DFT results

- BaPbSr2Sn4O12 (space group I4/mmm, #139): MACE-MPA-0 (machine-learned potential) ΔE_f -2.1 eV atom⁻¹
- AgAuSSe(11-20) surface (space group R3m, #160), 4.0-Å-thick slab: DFT (LDA) average nearest-neighbor distance ⟨d_NN⟩ 2.366 angstrom, geometric slab thickness excluding atomic radii 3.086 angstrom, shortest interatomic distance 2.316 angstrom
- ScGa2Al3N6 (space group C2/m, #12): DFT-PBE bulk modulus B_0 224 GPa
- Cu3CdAl8 (space group Cmmm, #65), neutral cadmium-on-aluminum antisite defect (next to 5 Al, 2 Cd and 2 Cu), supercell size: 24 atoms: DFT-PBEsol average DOS within approximately ±0.4 eV of the Fermi level 0.275 states/eV per atom
- MgPtO2 (space group R-3m, #166): MACE-MPA-0 (machine-learned potential) volume per atom 12 A^3/atom
- ST12 carbon: DFT (LDA) volume per atom 5 A^3/atom [observed: C (Fd-3m): volume 5.67 Å³/atom (313 K, diffraction)]
- LiSbSn2O6 (space group R3), neutral Sn vacancy (site 2 of 2), 30-atom cell, from the pure elements: DFT (LDA) (remark: doubtful: it includes the strain energy of another functional's geometry) formation enthalpy 3.6 eV
- half-Heusler YAuPb: WC average DOS within approximately ±0.4 eV of the Fermi level 0.127 states/eV per atom
- AgAl (space group R-3m, #166): WC average DOS within approximately ±0.2 eV of the Fermi level 0.347 states/eV per atom
- α-silver gallate: PET-MAD-S 1.6 (machine-learned potential) volume per atom 12 A^3/atom [observed: AgGaO2 (Pna21): volume 13.59 Å³/atom (293 K, diffraction)]
- Pb3GeSi8 (space group Cm, #8): DFT-PBE (remark: doubtful: it includes the strain energy of another functional's geometry) ΔE_f 0.3 eV atom⁻¹
- TiMo3CN3 (space group P3m1, #156): PET-MAD-S 1.6 (machine-learned potential) ΔE_f -0.7 eV atom⁻¹
- aurous sulfate (space group Fddd, #70), free-standing 2D crystal, 4 monolayers: DFT-HSE06 theoretical band-gap energy 2.5 eV
- ordered InP0.4As0.4Sb0.2(100) surface (space group I-4m2, #119), 4.3-Å-thick slab: DFT (LDA) theoretical minimum direct energy gap 1.044 eV
- CdI2-type platinum(IV) selenide, chlorine dopant on a selenium site, 1 of 18 replaced: PET-OMAD-S (machine-learned potential) (remark: doubtful: it includes the strain energy of another functional's geometry) substitution energy E_sub 0.4 eV
- CdZn4S3Te2 (space group R3m), (11-20) surface, 6.2 Å film: DFT-PBE E_surf 0.2 J/m2
- Hf2ZrSe6 (space group P-3m1), neutral Se vacancy (site 3 of 3), 36-atom cell, from the pure elements: MACE-MPA-0+D3(BJ) (machine-learned potential) formation enthalpy 3.3 eV
- Si5C (space group P-6m2), neutral C vacancy, 36-atom cell: DFT-PBEsol average DOS within approximately ±0.4 eV of the Fermi level 0.225 states/eV per atom
- Pt3TeSe5 (space group P3m1, #156): r²SCAN+D3(BJ) lattice parameter a 3.790 angstrom
- gallium(III) antimonide(100) surface (space group I-4m2, #119), 8.2-Å-thick slab: DFT-PBEsol E_surf 0.5 J/m2
- hexagonal close-packed titanium: DFT-PBEsol volume per atom 17 A^3/atom [observed: volume 17.64 Å³/atom (diffraction)]
- Hf2TiCN2 (space group P3m1, #156): DFT-PBEsol volume per atom 11 A^3/atom
- rutile-type iridium(IV) oxide, phosphorus dopant on an oxygen site, 1 of 16 replaced: DFT (LDA) average DOS within approximately ±0.4 eV of the Fermi level 0.472 states/eV per atom
- VTaO4 (space group Cmmm, #65), neutral vanadium vacancy, supercell size: 24 atoms: DFT-PBE mean outward displacement of first-shell atoms from the defect site 0.169 angstrom, maximum atomic displacement in the host lattice 0.305 angstrom
- IrSbS (space group Pmn2_1, #31): revPBE hole effective mass (harmonic mean over directions) 0.527 m_e
- PdPTe (space group Cm), neutral Te vacancy, 24-atom cell, from the pure elements: DFT (LDA) formation enthalpy 1.5 eV
- ordered GeS0.5Se0.5 (space group P2_1/m, #11): WC electron effective mass m* 0.25 m_e
- HfMoN2(11-20) surface (space group P-6m2, #187), 5.4-Å-thick slab: DFT-PBE (remark: doubtful: it includes the strain energy of another functional's geometry) E_surf 0.9 J/m2
- ordered Ge0.5Si0.5O2(110) surface (space group C222_1, #20), 15.2-Å-thick slab: PBE+D3(BJ) (remark: doubtful: it includes the strain energy of another functional's geometry) E_surf 1.0 J/m2
- tungsten monophosphide, (100)-cut slab, approximately 11 Å thick, with N on the outermost P sites: DFT (LDA) average DOS within approximately ±0.2 eV of the Fermi level 0.616 states/eV per atom
- NiAl6(11-20) surface (space group R-3m, #166), 4.2-Å-thick slab: DFT-PBEsol work function φ 4.3 eV
- NiTi martensite(010) surface, 7.9-Å-thick slab: DFT-PBEsol work function φ 4.3 eV